{"compound": "BaPbZr₂O₆", "space_group": "Pmm2, #25", "method": "AM05", "volume [Å3/atom]": 14.6}
{"compound": "ordered Hg₀.₅Zn₀.₅Se", "space_group": "R3m, #160", "system": "under biaxial strain of -1% in the (0001) plane", "method": "Stillinger-Weber (force field)", "volume [Å3/atom]": 25.0}
{"compound": "La₃AlGe", "space_group": "Pm3̄m, #221", "method": "PET-OMat-S (machine-learned potential)", "minimum optical phonon frequency ω_min at the Γ point (imaginary modes negative) [cm⁻¹]": -66.96}
{"compound": "CoNbS₄", "space_group": "P6̄m2, #187", "method": "PBE+D3(BJ)", "ΔHf [eV/atom]": -0.74}
{"compound": "6H-SiC", "space_group": "P63mc", "system": "started as P63mc (form 2)", "method": "vdW-DF-cx", "incompressibility [GPa]": 218, "expt.": "bulk modulus 218.4 GPa (6H, pressure derivative fixed at 4.19, XRD)"}
{"compound": "NaAgO", "space_group": "F4̄3m, #216", "method": "HSE06", "calculated bandgap [eV]": 0.18}
{"compound": "Pt₂PdNiSi₄", "space_group": "Pm, #6", "system": "uniaxially strained by -1% along [001]", "method": "PBE", "lattice parameter along the a axis [angstrom]": 5.514, "unit-cell edge length b [angstrom]": 3.565, "c-axis length [angstrom]": 5.896, "ρ [g/cc]": 9.563, "average nearest-neighbor distance [angstrom]": 2.390, "shortest center-to-vertex distance in the Ni coordination polyhedron [angstrom]": 2.359}
{"compound": "lutetium tantalate (LuTaO₄)", "space_group": "Imm2, #44", "method": "MACE-MPA-0+D3(BJ) (machine-learned potential)", "volume [Å3/atom]": 12.9, "expt.": "LuTaO4 (P2/c): volume 11.92 Å³/atom (diffraction)"}
{"compound": "hafnia (HfO₂)", "system": "two-dimensional (2D) nanosheet, strained +2.4% along both in-plane axes", "method": "PBE", "average nearest-neighbor distance [angstrom]": 2.128, "thickness excluding van der Waals radii [angstrom]": 1.857, "shortest center-to-vertex distance in the O coordination polyhedron [angstrom]": 2.128, "maximum first-shell bond length around oxygen [angstrom]": 2.128}
{"compound": "GeSiO4", "space_group": "Cmmm", "system": "+1.12% shear strain between [001] and [100]", "method": "r2SCAN", "remark": "without LO-TO splitting", "highest phonon wavenumber at q = 0 (without LO–TO splitting) [cm⁻¹]": 906}
{"compound": "gamma′-Fe₄C", "system": "uniaxially strained by +0.8% along [110]", "method": "PBEsol", "N(E) within ~0.2 eV of EF [states/eV per atom]": 1.037, "spin polarization ratio near the Fermi energy [%]": -75.58, "largest single-site spin moment (m_max) [Bohr magnetons]": 2.975}
{"compound": "Li₂TaNbO₆", "space_group": "R3̄, #148", "method": "PBEsol", "incompressibility [GPa]": 149}
{"compound": "PbZn₅S₆", "space_group": "P3m1, #156", "system": "fixed CdZn₅S₆ cell", "method": "LDA (VWN)", "calculated bandgap [eV]": 0.93}
{"compound": "W₂ReS₆O₃", "space_group": "Cmmm, #65", "method": "LDA", "remark": "doubtful: it includes the strain energy of another functional's geometry", "ΔHf [eV/atom]": -0.83}
{"compound": "TaNbN2", "space_group": "C2", "system": "-1% biaxial strain in the (010) plane", "method": "PBE", "lattice parameter along the a axis [angstrom]": 10.67, "unit-cell edge length b [angstrom]": 5.274, "c-axis length [angstrom]": 5.778, "ρ [g/cc]": 11.00, "average nearest-neighbor distance [angstrom]": 2.084, "shortest center-to-vertex distance in the Ta coordination polyhedron [angstrom]": 2.040}
{"compound": "VMo₃P₄", "space_group": "Pmm2, #25", "method": "LAK", "N(E) within ~0.2 eV of EF [states/eV per atom]": 0.515}
{"compound": "CaIn2Si2", "space_group": "P4mm", "method": "PBE+D3", "ΔHf [eV/atom]": 0.05}
{"compound": "YAgTe2", "space_group": "P-421m", "method": "PET-OMat-S (machine-learned potential)", "ΔHf [eV/atom]": -0.94}
{"compound": "TiMoN₂", "space_group": "P6̄m2, #187", "system": "uniaxially strained by +1.5% along [0001]", "method": "PBE", "calculated bandgap [eV]": 0.00}
{"compound": "Sn₃Sb₄", "space_group": "I4̄3d, #220", "system": "pressure: 3 GPa", "method": "PBE", "calculated bandgap [eV]": 0.00}
{"compound": "TaCu", "space_group": "R3̄m, #166", "system": "under biaxial strain of +0.75% in the (0001) plane", "method": "ADP (force field)", "remark": "doubtful: it relaxed to a cell whose proportions differ from the given one's by over 8%", "volume [Å3/atom]": 16.2}
{"compound": "BaPd2PAs", "space_group": "P4mm", "method": "SevenNet-l3i5 (machine-learned potential)", "incompressibility [GPa]": 60}
{"compound": "luzonite-type In₀.₂₅Ga₀.₇₅As", "system": "under biaxial strain of -1.2% in the (001) plane", "method": "GW (G0W0 from PBE)", "calculated bandgap [eV]": 0.91, "expt.": "In0.25Ga0.75As (alloy, F-43m): band gap 1.18 eV (film, strained on GaAs, optical measurement)"}
{"compound": "YInSc₅N₇", "space_group": "Cm, #8", "system": "(001)-plane biaxial strain: +2%, cell clamped out of plane", "method": "PBE", "strain-induced change in total energy [meV atom⁻¹]": 12.78, "average in-plane stress (σxx + σyy)/2 (tensile > 0) [GPa]": 7.949}